Computed values

When BaSrTi2O6 in Pmm2 (2 + 2 superlattice) is calculated with TASK, the calculated band gap is 2.84 eV. Experimentally, Ba0.5Sr0.5TiO3 (alloy, Pm-3m) has an optical gap of 3.96 eV (film).

We ran PET-OMat-S (machine-learned potential) on SnCuCo2 in Amm2, no. 38 and found that its formation energy is 0.09 eV per atom.

When MnCo2Sn in P4/mmm is calculated with HSE03 (remark: doubtful), the volume is 14.5 Å³ per atom. When MnCo2Sn (Fm-3m) is measured, the volume is 13.57 Å³/atom (diffraction).

When MnOF2 in P4/mmm, no. 123 is calculated with r2SCAN meta-GGA, the formation energy is -2.19 eV per atom.

We ran TPSS on Ti3Si in Pmmn, no. 59 and found that its volume is 15.3 Å³ per atom.

When Ir3NiAu in P2/m (1 + 1 superlattice) is calculated with DFT (PBEsol), the density of states within about 0.4 eV of the Fermi level is 1.278 states/eV per atom, the spin polarisation near the Fermi level is -4.13 % and the largest spin moment on one atom is 0.176 μB.

We ran MS-B86bl on Pt3Pd3Ti2 in R-3m, no. 166 (1 + 1 superlattice) (remark: doubtful: it includes the strain energy of another functional's geometry) and found that its formation energy is -0.85 eV per atom.

We ran r2SCAN meta-GGA on Ni6MoNb in P-3m1, no. 164 (2 + 2 superlattice) and found that its formation energy is -0.13 eV per atom.

When VGaO4 in I-4, no. 82 is calculated with DFT (PBEsol), the bulk modulus is 9 GPa.

We ran HSE06 hybrid DFT on Mg4CdZnTi2 in P4/mmm, no. 123 (1 + 1 superlattice) (remark: not the ground state; doubtful: the cells may be in different spin or electronic states, so their differences needn't come from the stated change) and found that its density of states within about 0.4 eV of the Fermi level is 0.322 states/eV per atom.

We ran DFT-LDA on NiSiGe in P4/nmm, no. 129 (1 + 1 superlattice) and found that its bulk modulus is 145 GPa.

When Zr2Si in I4/mcm, no. 140 is calculated with BLYP, the density of states within about 0.4 eV of the Fermi level is 0.621 states/eV per atom.

We ran DFT (PBEsol) on W3Pb in Pm-3n and found that its reflectance at 589 nm is 53.66 %, its refractive index at 589 nm is 4.303, its refractive index at 193 nm is 2.097 and its extinction coefficient at 193 nm is 2.250.

When Li2Lu2Pd2SiGe in R3m (1 + 1 superlattice) is calculated with HSE06 hybrid DFT, the density is 8.661 g/cm³, the mean distance to the nearest neighbour is 2.739 Å, the lattice constant a is 4.512 Å, the lattice constant c is 22.09 Å, the mean distance from Ge to its 8 nearest neighbours is 2.775 Å and the mean distance from Si to its 8 nearest neighbours is 2.751 Å.

We ran DFT-LDA on Mg2C in Fm-3m, no. 225 and found that its longitudinal speed of sound in a polycrystal is 9.219 km/s, its transverse speed of sound in a polycrystal is 5.858 km/s and its elastic Debye temperature is 819.5 K.

We ran rSCAN on Ni2PdMoGe2 in P4mm, no. 99 and found that its calculated band gap is 0.00 eV.